tetragonal Pt₅AlGe [P4/mmm], on the lattice of Pt5InGe; HSE06; density of states within about 0.2 eV of the Fermi level: 0.342 states/eV per atom; shear modulus (Hill average): 69.07 GPa; Young's modulus (Hill average): 182.5 GPa; elastic constant C11: 238.7 GPa; elastic constant C12: 154.9 GPa; elastic constant C13: 125.3 GPa
rhombohedral Sc₂InTe [R3m]; PBEsol; energy of formation: -0.67 eV/atom
orthorhombic BaAu₂ [Cmmm]; r²SCAN+SOC; volume: 28.2 Å³/atom; vs experiment: BaAu2 (P6/mmm): volume 27.44 Å³/atom (diffraction)
Ba3CaIr2O8 [P-3m1]; HSE06 (remark: doubtful: it includes the strain energy of another functional's geometry); energy of formation: -1.76 eV/atom
monoclinic In₄AlP₂Sb₃ [C2]; r²SCAN; mean electron mass: 0.05 m_e
cubic WS₃ [Pm3̄m]; r²SCAN; lattice constant a: 4.666 Å; density: 4.577 g/cm³; mean distance to the nearest neighbour: 2.333 Å; shortest distance from S to its first shell of neighbours: 2.333 Å; longest distance from S to its first shell of neighbours: 2.333 Å
Sr2ZnO3 [P-3m1]; rMS-RPBEl; mean electron mass: 0.34 m_e
monoclinic C₂H₄P₄ [Cc]; r²SCAN+D3(BJ)-ATM; mean electron mass: 1.53 m_e
orthorhombic Sn₂Pb₂GeSTe₄ [Imm2]; r²SCAN; volume: 31.7 Å³/atom
tetragonal Au₃AgIn₃Sb₂ [I4̄m2]; r²SCAN; lattice constant a: 4.723 Å; lattice constant c: 19.42 Å; density: 9.864 g/cm³; mean distance to the nearest neighbour: 2.818 Å; shortest distance from Sb to its first shell of neighbours: 2.842 Å; longest distance from Sb to its first shell of neighbours: 3.377 Å
orthorhombic AgGaTe₂ [Amm2], -1.6% uniaxial strain along [010]; PBEsol; volume: 30.2 Å³/atom; vs experiment: unstrained AgGaTe2 (I-42d): volume 29.51 Å³/atom (diffraction)
tetragonal MnNi₅Cu₂ [I4/mmm], at 12 GPa; MACE-MPA-0 (machine-learned potential); volume: 10.8 Å³/atom
NiRhF6 [P-3]; OFR2 (remark: doubtful: it includes the strain energy of another functional's geometry); energy relative to the R-3 order: 22.62 meV/atom
tetragonal Rb₂AgF₅ [P4/mmm], -1% uniaxial strain along [100]; v2-sregTM; density of states within about 0.2 eV of the Fermi level: 0.633 states/eV per atom
2H delafossite YCuO₂, +1.2% biaxial strain in the (10-10) plane; PBEsol (remark: doubtful); mean electron mass: 0.78 m_e
triclinic Ti₁₀ON [P1̄], +1% uniaxial strain along [001]; PET-OMat-S (machine-learned potential); volume: 15.1 Å³/atom
trigonal HgSnS [P3m1]; HSEsol; calculated band gap: 0.34 eV
CuAg3Cd2Ge2S2Te6 [P1]; PET-MAD-S 1.6 (machine-learned potential); volume: 28.7 Å³/atom
tetragonal Nb₃Ru₄Ag [I4/mmm]; PBEsol; volume: 15.3 Å³/atom
rhombohedral NaIF₆ [R3̄m]; r²SCAN; onset of strong absorption (10 per μm): 4.076 eV; reflectance at 589 nm: 6.681 %; refractive index at 589 nm: 1.697; extinction coefficient at 589 nm: 0.000; refractive index at 193 nm: 1.593; extinction coefficient at 193 nm: 0.000
litharge (PbO), +2% uniaxial strain along [100]; r²SCAN+rVV10; mean electron mass: 0.32 m_e
tetragonal FePt₂Zn [P4/mmm], +1.2% biaxial strain in the (001) plane; PBEsol; net moment: 0.87 μB/atom
hexagonal Zr₆IrSb₂ [P6̄2m], -1.2% biaxial strain in the (0001) plane; r²SCAN; lattice constant a: 7.781 Å; lattice constant c: 3.708 Å; density: 8.398 g/cm³; mean distance to the nearest neighbour: 2.854 Å; shortest distance from Ir to its first shell of neighbours: 2.680 Å; longest distance from Ir to its first shell of neighbours: 2.680 Å
tetragonal CaCoNiGe₂ [I4̄m2], -1% biaxial strain in the (001) plane; r²SCAN; net moment: 0.21 μB/atom
hexagonal TiNiGe [P6̄m2]; RPA@r²SCAN; energy of formation: -0.57 eV/atom
tetragonal Cu₅Zn₄In [P4/mmm], +1.6% uniaxial strain along [110]; r²SCAN-L; density of states within about 0.2 eV of the Fermi level: 0.233 states/eV per atom
hexagonal Be₃N₂ [P6₃/mmc], +3% biaxial strain in the (0001) plane; rSCAN; volume: 7.1 Å³/atom; vs experiment: unstrained Be3N2 (Ia-3): volume 6.75 Å³/atom (diffraction)
monoclinic Ta₂Re₄W [C2/m]; MACE-MPA-0 (machine-learned potential); shear modulus (Hill average): 125.0 GPa; Young's modulus (Hill average): 334.5 GPa; Poisson's ratio (Hill average): 0.337; longitudinal speed of sound in a polycrystal: 5.141 km/s; transverse speed of sound in a polycrystal: 2.547 km/s; elastic Debye temperature: 338.6 K
rhombohedral LaAlO₃ [R3̄c]; HSE12s; onset of strong absorption (10 per μm): 6.469 eV; reflectance at 589 nm: 11.35 %; refractive index at 589 nm: 2.016; extinction coefficient at 589 nm: 0.000; refractive index at 193 nm: 2.677; extinction coefficient at 193 nm: 0.104; vs experiment: refractive index 2 (at 1240 nm, spectroscopic ellipsometry)
wurtzite-derived Zn₂PN₃, -1.2% uniaxial strain along [100]; r²SCAN; calculated smallest direct gap: 3.886 eV
rhombohedral Mg₂LaTaO₆ [R3̄]; PBEsol; volume: 12.8 Å³/atom
hexagonal WTiS₄ [P6̄m2]; r²SCAN+D3(BJ) (remark: without LO-TO splitting); top optical phonon: 431 cm-1